SevenNet-0 (machine-learned potential) gives GaB3As4 in Pmm2 a Voigt–Reuss–Hill shear modulus of 43.58 GPa, a VRH-averaged elastic modulus E of 114.2 GPa, a Poisson's ratio (Hill) of 0.310, an empirical-model Hv of 6.581 GPa, a polycrystalline longitudinal elastic wave velocity v$_l$ of 5.487 km s⁻¹ and a v$_t$ (polycrystal) of 2.877 km s⁻¹.
GGA-PBE gives CrGa$_2$O$_4$ (chromium gallium oxide) in Fd$\bar{3}$m, #227 (remark: not the ground state) a ΔE$_f$ of -1.57 eV atom⁻¹.
PET-OMat-S (machine-learned potential) gives SiGe in Pm a Debye temperature Θ$_D$ from the average sound velocity of 434.9 K.
vdW-DF-C09 gives PdS2 in Pbca (-1.6% biaxial strain in the (001) plane) (remark: doubtful) a density of states N(E) averaged over approximately E$_F$ ± 0.4 eV of 0.243 states/eV per atom.
GGA-PBE gives V$_3$O$_2$F$_4$ in Pmn2$_1$, #31 an atomic volume of 11.6 A^3/atom.
GGA-PBEsol gives HgMnSSe in P3m1, #156 (remark: not the ground state) an atomic volume of 24.9 A^3/atom.
GGA-PBE gives HfZrTiN$_3$ (hafnium zirconium titanium nitride) in P3m1, #156 (+1% strain along the [0001] axis, no transverse cell relaxation) an average nearest-neighbour interatomic distance of 2.219 Å, a shortest center-to-vertex distance in the N coordination polyhedron of 2.168 Å and a maximum first-shell N–neighbour separation r$_{max}$ of 2.318 Å.
GGA-PBEsol gives InGaAlAs3 in P3m1 a calculated minimum vertical band gap of 0.162 eV.
PET-OMat-S (machine-learned potential) predicts that Al3PAs2 in Cmc21 (+1.5% uniaxial strain along [010]) has an atomic volume of 22.8 A^3/atom.
GGA-PBE predicts that TiZn intermetallic in R$\bar{3}$m, #166 has a v$_t$ (polycrystal) of 2.693 km s⁻¹ and a Debye temperature Θ$_D$ from the average sound velocity of 355.6 K.
HSE06@PBE predicts that WMoSe4 in P-3m1 has a calculated energy band gap of 1.30 eV. Experimentally, Mo0.5W0.5Se2 (monolayer, P63/mmc) has an optical gap of 1.63 eV (monolayer, 12 K, photoluminescence).
PBE+U gives RbMgCrF7 in Cmcm a total magnetic moment per atom of 0.20 μB/atom.